Simulation summary

| Formula | Space group | System | Method | Remark | Result | observed |
|---|---|---|---|---|---|---|
| LuAlC | Cmcm, orthorhombic | - | PET-MAD-S 1.6 (machine-learned potential) | - | energy of formation -0.59 eV per atom | - |
| RhPtNiGa | F$\bar{4}$3m, cubic | - | PBEsol+DMFT | - | calculated band gap 0.00 eV | - |
| Sr$_{2}$CaGa$_{2}$P$_{4}$ | P1, triclinic | - | mTASK | - | calculated band gap 2.20 eV | - |
| CrPdNi$_{6}$ | P4/mmm, tetragonal | - | PET-OMat-S (machine-learned potential) | - | volume 11.4 Å³ per atom | - |
| NaLaTi2O6 | P4/mmm | +1.6% uniaxial strain along [110] | HSEsol | - | calculated smallest direct gap 3.550 eV | - |
| NaB$_{6}$C | Amm2, orthorhombic | (001) in-plane biaxial strain of +3% | HSE06 hybrid DFT | - | mean electron mass 0.35 electron masses | - |
| Cs$_{2}$MgCdAg$_{2}$S$_{4}$ | C222, orthorhombic | - | r2SCAN meta-GGA | - | energy of formation -1.04 eV per atom | - |
| Sc$_{2}$NiAlO$_{6}$ | R3, rhombohedral | - | v2-sregTM | - | net moment 0.10 μB per atom | - |
| VCr$_{5}$Sn$_{2}$ | P$\bar{4}$m2, tetragonal | - | DFT (PBEsol) | - | calculated band gap 0.00 eV | - |
| Mg5La | P4/mmm | - | r2SCAN meta-GGA | - | density of states within about 0.2 eV of the Fermi level 0.442 states/eV per atom | - |
| Cu2GaScO4 | P-3m1 | - | DFT (PBEsol) | - | lowest optical phonon at the zone centre (negative if imaginary) 42.97 cm⁻¹; mean electronic relative permittivity 6.064; long-wavelength refractive index (mean over directions) 2.462 | - |
| BeCd$_{5}$Te$_{6}$ | P3m1, trigonal | (11$\bar{2}$0) in-plane biaxial strain of -1.2% | r2SCAN meta-GGA | - | strain normal to the (11-20) plane 1.331 % | - |
| Ta$_{3}$Ru$_{4}$Cu | Pmmm, orthorhombic | uniaxially strained by -2% along [001] | r2SCAN meta-GGA | - | lattice constant a 3.272 Å; lattice constant b 4.323 Å; lattice constant c 8.474 Å; density 14.00 g/cm³; mean distance to the nearest neighbour 2.623 Å; shortest distance from Ta to its first shell of neighbours 2.541 Å | - |
| palladium monosulfide | P6$_{3}$/mmc, hexagonal | (0001) biaxial strain, ε$_{∥}$ = +2%, ε$_{⊥}$ = 0 | MACE-MPA-0 (machine-learned potential) | without LO-TO splitting | top optical phonon 187 cm⁻¹ | unstrained PdS (tetragonal PdS, P42/m): highest zone-centre phonon 400.1 cm⁻¹ (ceramic, 10 K, Raman scattering) |
| Sr$_{4}$Si$_{3}$O$_{10}$ | I4/mmm, tetragonal | - | HSE06 hybrid DFT | - | calculated band gap 5.26 eV | - |
| In$_{3}$AuAl$_{3}$Ge$_{2}$ | P$\bar{6}$2m, hexagonal | (10$\bar{1}$0) in-plane biaxial strain of -1.2% | r2SCAN meta-GGA | doubtful | density of states within about 0.2 eV of the Fermi level 0.317 states/eV per atom | - |
| RbK₄CuAs₂ | R-3m, rhombohedral | - | PET-MAD-S 1.6 (machine-learned potential) | - | bulk modulus 20 GPa | - |
| mercury(II) selenide | P3$_{2}$21, trigonal | uniaxially strained by +0.8% along [1$\bar{1}$00] | r2SCAN meta-GGA | - | volume 28.0 Å³ per atom | unstrained HgSe (F-43m): volume 28.15 Å³/atom (diffraction) |
| tungsten sulfide tetrabromide | P$\bar{1}$, triclinic | - | r2SCAN+D3(BJ) | - | calculated band gap 1.49 eV | - |
| TlScF6 | R-3 | - | SevenNet-0 (machine-learned potential) | doubtful: it relaxed to a cell whose proportions differ from the given one's by over 8% | energy of formation -2.85 eV per atom | - |
| Ir$_{2}$Rh$_{4}$Al$_{3}$Cd$_{3}$ | Pmmm, orthorhombic | constrained to the Ir$_{2}$Rh$_{4}$Al$_{3}$Ga$_{3}$ lattice | HSE03+SOC | - | density of states within about 0.4 eV of the Fermi level 0.243 states/eV per atom | - |
| CsRbK$_{2}$Ca$_{4}$P$_{4}$ | I4mm, tetragonal | - | HSE06 hybrid DFT | - | calculated smallest direct gap 2.511 eV | - |
| YSc2S3 | P-3m1 | - | MACE-MPA-0 (machine-learned potential) | - | bulk modulus 94 GPa | - |
| SrAg4Zn | P-6m2 | - | optB88-vdW | - | volume 21.8 Å³ per atom | - |